Calculated properties

Cd7Pb (space group P4/mmm); r2SCAN; mean atomic volume 23.2 Å3/atom
In4AlN5 (space group R-3m); PBE; mean atomic volume 12.1 Å3/atom
Sn4Se3S (space group Pm-3m); PBEsol; mean atomic volume 25.6 Å3/atom
InNbO4 (space group P2/c); r2SCAN; mean atomic volume 12.1 Å3/atom; vs lab value: volume = 11.96 Å³/atom (diffraction)
ZrTaC2 (space group P4/mmm); PW91; mean atomic volume 12.1 Å3/atom
InGaN2 (space group P3m1), +1.5% biaxial strain in the (0001) plane; r2SCAN; mean atomic volume 13.8 Å3/atom
Sn3Si (space group P-4m2), -4.5% biaxial strain in the (100) plane; PBE; mean atomic volume 30.4 Å3/atom
RuIr (space group P4/mmm), +2.25% biaxial strain in the (001) plane; PW91; mean atomic volume 14.5 Å3/atom
GaAlNP (space group Pmm2); PET-OMAD-S (machine-learned potential); mean atomic volume 15.1 Å3/atom
Hf4Ge3Sn (space group R3m); PET-MAD-S 1.6 (machine-learned potential) (remark: doubtful: it relaxed to a cell whose proportions differ from the given one's by over 8%); mean atomic volume 20.8 Å3/atom
Sn3SiO8 (space group P2/m); CHGNet 0.3.0 (machine-learned potential); mean atomic volume 11.4 Å3/atom
InGaP2 (space group Pmn21); MACE-MPA-0 (machine-learned potential); mean atomic volume 23.7 Å3/atom